Simulation summary

formula & space group & system & method & remark & result & measured \\
\hline
NaAl2S3I & Cm & on the lattice of AgAl2S3I & LDA & - & electron band mass 0.35 m_e & - \\
trigonal Ti$_2$SnHfS$_8$ & #156 & - & rev-vdW-DF2 & - & atomic volume 21 A^3/atom & - \\
tetragonal Ti$_8$CoZn$_3$ & #123 & shear strain of +1.5% between the [110] and [001] directions & BEEF-vdW & - & magnetic moment 0.0 μB/atom & - \\
tetragonal Cs$_2$OsCl$_2$Br$_4$ & #139 & - & SevenNet-0 (machine-learned potential) & without LO-TO splitting & highest optical phonon frequency at Γ 284 cm^-1 & - \\
monoclinic Ce$_2$Ru$_2$Al$_2$C & #12 & uniaxially strained by -0.5% along [100] & GGA-PBEsol & - & density of electronic states g(E) within roughly 0.2 eV on either side of the Fermi level 1.768 states/eV per atom; near-E$_F$ spin polarization 46.75 %; maximum local spin moment 0.369 Bohr magnetons; energy relative to the unstrained structure 0.044 meV atom⁻¹; applied uniaxial stress (σ > 0 for tension) -0.309 GPa & - \\
tetragonal La$_2$Pd$_4$P$_3$ & #119 & - & HSE06 & - & atomic volume 19 A^3/atom & - \\
monoclinic AsNS$_2$F$_6$ & #12 & - & HSE06+D3 & doubtful: two programs disagree under rev-vdW-DF2 & unit-cell parameter b 6.584 Å; shortest As–X distance (X in the first shell) 1.738 Å; maximum distance from As to its first-shell neighbors 1.745 Å & a = 9.554, b = 6.597, c = 5.302 Å (single crystal, 293 K, single-crystal X-ray diffraction, on the paper's own axes) \\
NbCuAl & Imma & on the lattice of ZrCuAl & v2-sregTM & - & density of electronic states g(E) within roughly 0.2 eV on either side of the Fermi level 0.600 states/eV per atom & - \\